{"compound": "tetragonal BTO", "system": "-1% uniaxial strain along [001]", "method": "DFT (PBEsol)", "volume [Å³/atom]": 12.7, "experiment": "unstrained BaTiO3 (P4mm): volume = 12.86 Å³/atom (diffraction)"}
{"compound": "cubic Laves phase LuAl₂", "space_group": "Fd3̄m", "system": "+0.75% biaxial strain in the (001) plane", "method": "PET-MAD-S 1.6 (machine-learned potential)", "volume [Å³/atom]": 19.4}
{"compound": "ordered Sc₀.₆Ga₀.₄N", "space_group": "C2/m", "system": "-2.25% biaxial strain in the (100) plane", "method": "DFT (PBEsol)", "volume [Å³/atom]": 10.2}
{"compound": "In₃P₂As", "space_group": "P3m1", "system": "+2% biaxial strain in the (0001) plane", "method": "GFN1-xTB (tight binding)", "volume [Å³/atom]": 27.8}
{"compound": "ordered Mg₀.₇₅Zn₀.₂₅Se", "space_group": "R3̄m", "method": "PET-OMat-S (machine-learned potential)", "volume [Å³/atom]": 20.6}
{"compound": "Mn₂CoNi", "space_group": "P4/mmm", "method": "DFT (PBEsol)", "volume [Å³/atom]": 11.5}
{"compound": "MnCr₂CGe", "space_group": "I4/mcm", "method": "DFT (PBE)", "volume [Å³/atom]": 11.4}
{"compound": "CeRu2Si2", "space_group": "I4/mmm", "system": "-3% uniaxial strain along [100]", "method": "PET-OMat-S (machine-learned potential)", "volume [Å³/atom]": 17.0, "experiment": "unstrained CeRu2Si2 (I4/mmm): volume = 17.15 Å³/atom (diffraction)"}